{"compound": "Hf2Ni4ZnGa", "system": "slab cut parallel to the (10-10) plane, about 10 Å thick", "method": "hybrid DFT (HSE06)", "density of states N(E) averaged over approximately EF ± 0.2 eV [states/eV per atom]": 0.425}
{"compound": "HfTa2Rh3Zn6", "space_group": "Cmm2", "method": "DFT (r2SCAN)", "density of states N(E) averaged over approximately EF ± 0.4 eV [states/eV per atom]": 0.450, "Hill-averaged shear modulus GH [GPa]": 62.72, "Young's modulus E in the Hill approximation [GPa]": 165.2, "enthalpy of mixing ΔH_mix from the P4mm end members TaRhZn2 and HfRhZn2 [meV/atom]": 7.590, "Voigt-Reuss-Hill Poisson ratio ν_VRH": 0.317, "isotropic aggregate VP [km s⁻¹]": 4.527}
{"compound": "ZnBa2CuO4", "space_group": "P4/mmm", "method": "DFT (r2SCAN)", "unit-cell edge length a [Å]": 3.882, "c lattice constant [Å]": 9.300, "ρ_calc [g cm⁻³]": 5.540, "mean nearest-neighbour distance [Å]": 2.065, "mean separation ⟨d⟩ between zinc and its 2 closest neighbors [Å]": 1.758}
{"compound": "CeCr2CSi2", "space_group": "P4/mmm", "system": "neutral C_i center, 24-atom cell", "method": "rMS-RPBEl", "remark": "doubtful: the cells may be in different spin or electronic states, so their differences needn't come from the stated change", "density of states N(E) averaged over approximately EF ± 0.4 eV [states/eV per atom]": 0.858}
{"compound": "Ag3Te", "space_group": "C2/m", "system": "neutral V_Te center, 32-atom cell, Te-rich", "method": "DFT-PBEsol", "ΔEf [eV]": 1.08}
{"compound": "moissanite-6H (SiC)", "system": "Mo_Si center (site 3 of 3), 1 in 24", "method": "DFT-PBEsol", "remark": "doubtful: the cell isn't fully relaxed", "total magnetic moment per cell [μB]": 0.937, "maximum atom-resolved spin moment [μB]": 0.487}
{"compound": "Sn3Si6C", "space_group": "Imm2", "system": "(010) facet, 5.9 Å film", "method": "optB88-vdW", "work function φ [eV]": 4.65}
{"compound": "LaBS3", "space_group": "P21/m", "system": "(100) facet, 15.1 Å film", "method": "HISS", "calculated Eg [eV]": 2.97, "observed": "bulk LaBS3 (Pna21): band gap 3.18 eV"}
{"compound": "Mn2Pd3Ag4Au2", "space_group": "C2/m", "method": "DFT-PBEsol", "net magnetic moment μ [μB/atom]": 0.78}
{"compound": "stannite-type Cu2ZnGeS4", "system": "Se_Cu center, 1 in 8", "method": "DFT-PBEsol", "remark": "doubtful", "total magnetic moment per cell [μB]": 0.333, "maximum atom-resolved spin moment [μB]": 0.070}
{"compound": "Pb4Sn4Se3Te5", "space_group": "Cm", "system": "Bi_Pb center (site 1 of 3), 1 in 8", "method": "hybrid DFT (HSE06)", "remark": "doubtful: it includes the strain energy of another functional's geometry", "substitutional energy [eV]": 1.20}
{"compound": "SrGa2Al6", "space_group": "P4/mmm", "system": "Si_Al center (site 2 of 3), 1 in 24", "method": "MS0", "remark": "doubtful: it includes the strain energy of another functional's geometry", "substitutional energy [eV]": 0.88}
{"compound": "SnGe2Si2", "space_group": "C2/m", "method": "MACE-MPA-0 (machine-learned potential)", "remark": "without LO-TO splitting", "top zone-centre optical mode [cm-1]": 370}
{"compound": "Zn4SeTe2S", "space_group": "Cm", "method": "Stillinger-Weber (force field)", "Hill-averaged shear modulus GH [GPa]": 33.13, "Young's modulus E in the Hill approximation [GPa]": 87.74, "highest Γ-point phonon frequency of the simulation cell [cm-1]": 409.9, "enthalpy of mixing ΔH_mix from the Cm end members Zn4SeTe3 and Zn4SeS3 [meV/atom]": 25.94, "Voigt-Reuss-Hill Poisson ratio ν_VRH": 0.324, "isotropic aggregate VP [km s⁻¹]": 4.936}
{"compound": "Cs2SnBr4I2", "space_group": "I4/mmm", "method": "DD-r²SCANH", "remark": "doubtful", "calculated maximum gap around the Fermi energy [eV]": 2.818, "observed": "Cs2SnBr4I2 (alloy, Fm-3m): band gap 1.63 eV (film, from diffuse reflectance spectra)"}
{"compound": "RbO8", "space_group": "C2/m", "system": "(100) facet, 14.0 Å film", "method": "DFT-PBEsol", "work function φ [eV]": 4.72}